Compound & Symmetry & System & Method & Result & experimental value \\
\hline
Al3SbAs2 & P-3m1, trigonal & P3m1 ordering, 33% unlike pairs & TM & D(E) averaged from about 0.4 eV below to about 0.4 eV above EF 0.310 states/eV per atom; E_rel (reference: P-3m1 ordering, 33% unlike pairs) 3.235 meV atom⁻¹ & - \\
CrZn3Se4 & P-43m, cubic & spin-unpolarized & PBEsol & D(E) averaged from about 0.4 eV below to about 0.4 eV above EF 1.342 states/eV per atom; ΔE vs. ferromagnetic start 1635 meV per Cr atom & - \\
NaRhAs & P213, cubic & - & rev-vdW-DF2 & D(E) averaged from about 0.4 eV below to about 0.4 eV above EF 0.594 states/eV per atom & - \\
Ti8Fe6IrRh & I4/mmm & - & OFR2 & D(E) averaged from about 0.4 eV below to about 0.4 eV above EF 0.611 states/eV per atom; DOS spin polarization near EF 42.19 %; maximum atom-resolved spin moment 0.884 μB & - \\
V4MoSi3 & I4/mcm, tetragonal & - & PBEsol & D(E) averaged from about 0.4 eV below to about 0.4 eV above EF 0.711 states/eV per atom & - \\
CaPd4O8 & R-3m, rhombohedral & - & v2-sregTM & D(E) averaged from about 0.4 eV below to about 0.4 eV above EF 0.743 states/eV per atom & - \\
Al3B3Sb4As2 & P3m1 & - & PBEsol & D(E) averaged from about 0.4 eV below to about 0.4 eV above EF 0.146 states/eV per atom & - \\
FeNb2S6 & Cm & Cm order with 56% unlike pairs & HSE06+D3(BJ) & D(E) averaged from about 0.4 eV below to about 0.4 eV above EF 0.146 states/eV per atom; DOS spin polarization near EF -20.36 %; maximum atom-resolved spin moment 2.026 μB & - \\
TiFeIrZn & F-43m, cubic & moments at tetrahedral angles & PBEsol & D(E) averaged from about 0.4 eV below to about 0.4 eV above EF 1.116 states/eV per atom; maximum atom-resolved spin moment 0.503 μB; energy difference E − E(ferromagnetic start) 44.68 meV per Fe atom & - \\
ordered Ta0.5Nb0.5C & P2/m, monoclinic & ordered variant in P2/m & SCAN & D(E) averaged from about 0.4 eV below to about 0.4 eV above EF 0.323 states/eV per atom & - \\
Mg2CdSnSe4 & Pmm2, orthorhombic & - & r²SCAN & D(E) averaged from about 0.4 eV below to about 0.4 eV above EF 0.075 states/eV per atom & - \\
TiNb15 & Pm-3m, cubic & (110) biaxial strain, ε = +1.6% & HISS & D(E) averaged from about 0.4 eV below to about 0.4 eV above EF 1.125 states/eV per atom; E_strain 1.664 meV atom⁻¹; average of the two in-plane principal stresses (tension taken as positive) -0.438 GPa & - \\
MgV2O4 & Cmcm, orthorhombic & spins antiparallel between neighbouring (010) planes & BEEF-vdW & D(E) averaged from about 0.4 eV below to about 0.4 eV above EF 0.609 states/eV per atom; maximum atom-resolved spin moment 1.633 μB & MgV2O4 (tetragonally distorted spinel, I-4m2): ordered moment = 0.47 μB (for V, neutron diffraction) \\
ordered ZrPtSe2.5Te1.5 & Pm, monoclinic & uniaxial strain ∥ [100]: +1.6%, transverse dimensions constant & LDA & D(E) averaged from about 0.4 eV below to about 0.4 eV above EF 0.294 states/eV per atom & - \\
K2ZrTaN6 & P4/mmm, tetragonal & P4/mmm ordering, 67% unlike pairs & optB88-vdW & D(E) averaged from about 0.4 eV below to about 0.4 eV above EF 1.022 states/eV per atom & - \\
WNbSeTe3 & P3m1, trigonal & [1-100]–[11-20] shear strain: +1.5% & TM & D(E) averaged from about 0.4 eV below to about 0.4 eV above EF 0.496 states/eV per atom & - \\
InSb & Cmcm, orthorhombic & - & HSE12s & D(E) averaged from about 0.4 eV below to about 0.4 eV above EF 0.334 states/eV per atom & - \\
ordered Ge0.5Si4.5C & P3m1, trigonal & - & r2SCAN+rVV10 & D(E) averaged from about 0.4 eV below to about 0.4 eV above EF 0.109 states/eV per atom & - \\
CrAuTe4 & P2/m, monoclinic & - & mTASK & D(E) averaged from about 0.4 eV below to about 0.4 eV above EF 0.221 states/eV per atom; maximum atom-resolved spin moment 3.570 μB & - \\
Ir2Ga5 & C2/c, monoclinic & - & PBEsol & D(E) averaged from about 0.4 eV below to about 0.4 eV above EF 0.196 states/eV per atom & - \\
CuInSe2 & R-3m & - & vdW-DF-C09 & D(E) averaged from about 0.4 eV below to about 0.4 eV above EF 0.434 states/eV per atom & - \\
Sc5Hf3N8 & R-3m & - & r2SCAN+rVV10 & D(E) averaged from about 0.4 eV below to about 0.4 eV above EF 0.197 states/eV per atom & - \\
VAu2 & Cmcm, orthorhombic & -4.5% [100] uniaxial strain & r²SCAN & D(E) averaged from about 0.4 eV below to about 0.4 eV above EF 0.645 states/eV per atom; maximum atom-resolved spin moment 2.101 μB & - \\
ordered RePtSe2.5Te1.5 & P3m1, trigonal & - & HSE06 & D(E) averaged from about 0.4 eV below to about 0.4 eV above EF 0.264 states/eV per atom; DOS spin polarization near EF -23.78 % & - \\